Within HISS, 2H-MoTe2 (No. 194) is found to have a calculated widest gap near the Fermi level of 1.223 eV and a calculated gap between filled and empty levels of 1.223 eV. Experimentally, it has a band gap of 1.0 eV (2H, bulk, indirect).

Within HSE03, chalcopyrite InAgSe2 is found to have a calculated widest gap near the Fermi level of 0.754 eV and a calculated gap between filled and empty levels of 0.754 eV. Measurements on it find a band gap of 1.2 eV.

Neutral fluorine in an interstitial position in tetragonal ordered Mo0.5W0.5O3 (No. 99) (32 atoms per supercell) was studied in SCAN, where its calculated widest gap near the Fermi level equals 0.916 eV and its calculated gap between filled and empty levels equals 0.142 eV.

tetragonal Mg4RbSb3 (No. 123) was studied in HSE06, where its calculated widest gap near the Fermi level equals 1.237 eV and its calculated gap between filled and empty levels equals 1.237 eV.

The neutral niobium self-interstitial in orthorhombic NbAg3Se2Te2 (No. 35) (32 atoms per supercell) was studied in HISS, where its calculated widest gap near the Fermi level equals 1.271 eV, its calculated gap between filled and empty levels equals 1.271 eV, its net spin moment of the cell equals 1 μB and its largest spin moment on one atom equals 0.858 μB.

Within HSE06, germanium incorporated on the oxygen sublattice (next to 1 Mg and 2 Mo) in wolframite-type MoMgO4 (No. 13) (sublattice concentration 1/16) is found to have a calculated widest gap near the Fermi level of 1.697 eV and a net spin moment of the cell of 0.000 μB. In the lab, undoped MoMgO4 (C2/m) shows a band gap of 4.97 eV (single crystal, optical absorption edge).

Within HSE06, monoclinic HfGeSiN4 (No. 8) is found to have a calculated widest gap near the Fermi level of 3.078 eV and a calculated gap between filled and empty levels of 3.078 eV.

Chlorine incorporated on the fluorine sublattice (site 1 of 3) in monoclinic Au2MgF8 (No. 12) (sublattice concentration 1/24) was studied in DD-r2SCANH, where its calculated widest gap near the Fermi level equals 5.682 eV and its calculated gap between filled and empty levels equals 5.682 eV.

cubic Si3As4 (No. 215) was studied in r2SCAN, where its calculated widest gap near the Fermi level equals 0.663 eV and its calculated gap between filled and empty levels equals 0.663 eV.

Within PBEsol, bismuth incorporated on the lead sublattice (site 1 of 2) in monoclinic Pb3Mg2S5 (No. 12) (sublattice concentration 1/12) (remark: doubtful) is found to have a calculated widest gap near the Fermi level of 0.392 eV.

rock-salt AgBr (Fm-3m) was studied in PBEsol0, where its calculated widest gap near the Fermi level equals 2.533 eV and its calculated gap between filled and empty levels equals 2.533 eV. As measured, AgBr (Fm-3m) has a band gap of 2.5 eV (powder, UV-vis diffuse reflectance).

Within HSE06, Cl substituting for O (next to 2 Bi and 1 In) in InBiO4 (Cmmm) (1 in 16) is found to have a calculated widest gap near the Fermi level of 0.983 eV and a calculated gap between filled and empty levels of 0.000 eV.

N substituting for O (site 3 of 3) in a sheet of NpSeO5 (5% N) was studied in HSEsol (remark: doubtful), where its calculated widest gap near the Fermi level equals 2.393 eV.

A neutral Se vacancy (4-fold site) in Cu2HfSSe2 (P-1) (24-atom cell) was studied in HSE06, where its calculated widest gap near the Fermi level equals 1.468 eV and its calculated gap between filled and empty levels equals 1.468 eV.

Within HSE06, Ba substituting for Rb in RbKCuAs (P21/m) (1 in 8) is found to have a calculated widest gap near the Fermi level of 1.689 eV and a calculated gap between filled and empty levels of 0.000 eV.

Within HSE06, Ge substituting for Si in MgCu2SiSe3Te (Cm) (1 in 4) is found to have a calculated widest gap near the Fermi level of 1.526 eV and a calculated gap between filled and empty levels of 1.526 eV.

A neutral Sn vacancy in Al2SnO5 (Cmcm) (48-atom cell) was studied in HSE06, where its calculated widest gap near the Fermi level equals 2.233 eV and its calculated gap between filled and empty levels equals 2.233 eV.

Within HSE06, Te substituting for I in La2GeI2 (R-3m) (12.5% Te) is found to have a calculated widest gap near the Fermi level of 0.503 eV and a calculated gap between filled and empty levels of 0.000 eV.

cubic Mg2SiO4 (No. 227) was studied in r2SCAN+D3(BJ), where its calculated widest gap near the Fermi level equals 6.076 eV and its calculated gap between filled and empty levels equals 6.076 eV. Measurements on Mg2SiO4 (forsterite, Pnma) find a band gap of 8.8 eV (298 K, approximate value).

tetragonal MgLiFrTe2 (No. 119) was studied in HSE06, where its calculated widest gap near the Fermi level equals 3.071 eV and its calculated gap between filled and empty levels equals 3.071 eV.

Within r2SCAN+rVV10, Sb substituting for Sn in Ca2SnGeTe4 (P2/m) (1 in 4) is found to have a calculated widest gap near the Fermi level of 0.671 eV and a calculated gap between filled and empty levels of 0.085 eV.

Within HSE12s, tellurium incorporated on the cadmium sublattice in CdGeP2 chalcopyrite (sublattice concentration 1/10) is found to have a calculated widest gap near the Fermi level of 1.433 eV and a calculated gap between filled and empty levels of 1.433 eV. As measured, undoped CdGeP2 (I-42d) has a band gap of 1.8 eV.

Within HSE06, stannite-type ZnCu2GeSe4 (remark: doubtful) is found to have a calculated widest gap near the Fermi level of 0.847 eV. In experiments on ZnCu2GeSe4 (phase not stated), the band gap is 1.6 eV (direct).

Within r2SCAN, tungsten incorporated on the molybdenum sublattice in scheelite-type MoBaO4 (No. 88) (sublattice concentration 1/4) is found to have a calculated widest gap near the Fermi level of 4.554 eV and a calculated gap between filled and empty levels of 4.554 eV. Experimentally, undoped MoBaO4 (scheelite, I41/a) has an optical gap of 4.5 eV (powder, ball-milled 5 h at 500 rpm, crystallite size 24 nm, UV-Vis absorption).